Simulation summary

HfAu in P4/nmm by HSE06+D3 -> a-axis lattice constant 3.433 Å, c-axis length 6.286 Å [lab value: a = 3.46 Å (TiCu type (B11))]
sulvanite Cu3NbSe4 by PBE+D3 -> a-axis lattice constant 5.576 Å [lab value: a = 5.655 Å (powder XRD)]
orthorhombic SiP in Cmc21 by HSE06+D3 -> a-axis lattice constant 3.479 Å, cell parameter along the b axis 20.302 Å, c-axis length 13.112 Å [lab value: a = 3.526, b = 20.563, c = 13.666 Å (single crystal, 293 K, single-crystal X-ray diffraction, on the paper's own axes)]
KIn(TeO3)2 in Pnma by revTPSS -> a-axis lattice constant 13.301 Å, cell parameter along the b axis 5.884 Å, c-axis length 8.305 Å [lab value: a = 13.304, b = 5.834, c = 8.251 Å (298 K, diffraction, on the paper's own axes)]
tetragonal CsAuBr3 perovskite in I4/mmm by HSE06+D3 -> a-axis lattice constant 7.674 Å, c-axis length 11.280 Å [lab value: a = 7.759, c = 11.308 Å (tetragonal distorted perovskite, powder X-ray diffraction)]
fcc YH2 by r2SCAN -> a-axis lattice constant 5.200 Å [lab value: a = 5.21 Å (β (fluorite), 300 K)]
MnGa4 in Im-3m by LDA -> a-axis lattice constant 5.450 Å [lab value: a = 5.596 Å (cubic PtHg4 type, 300 K, powder X-ray diffraction)]
CdP4 in P21/c by r2SCAN-L -> a-axis lattice constant 5.296 Å, cell parameter along the b axis 5.176 Å, c-axis length 7.671 Å, lattice angle β 99.25 degrees [lab value: a = 5.27, b = 5.19, c = 7.66 Å (X-ray diffraction, on the paper's own axes)]
sulvanite Cu3NbS4 by PBE -> a-axis lattice constant 5.543 Å [lab value: a = 5.5 Å (294 K, diffraction)]
γ'-MoC by optB86b-vdW -> a-axis lattice constant 3.004 Å, c-axis length 10.677 Å [lab value: a = 2.932, c = 10.97 Å (γ', TiAs type, 298 K)]
α-NiS in P63/mmc by OFR2 -> a-axis lattice constant 3.415 Å, c-axis length 5.154 Å [lab value: a = 3.43, c = 5.34 Å (NiAs type)]
CaB4O7 in P21/c by r2SCAN+D3 -> a-axis lattice constant 7.758 Å, cell parameter along the b axis 9.870 Å, c-axis length 14.349 Å, lattice angle β 121.64 degrees
CdO in Fm-3m by PBEsol -> a-axis lattice constant 4.689 Å [lab value: a = 4.695 Å (298 K)]
Zn3P2S8 in P-4n2 by r2SCAN+D4 -> a-axis lattice constant 7.762 Å, c-axis length 9.077 Å [lab value: a = 7.823, c = 9.053 Å (diffraction)]
NaBO2 in R-3c by PBE -> a-axis lattice constant 11.986 Å, c-axis length 6.594 Å [lab value: a = 11.93, c = 6.46 Å]
CaTe2O5 in P21/c by HSE06 -> a-axis lattice constant 9.556 Å, cell parameter along the b axis 5.808 Å, c-axis length 11.063 Å, lattice angle β 114.26 degrees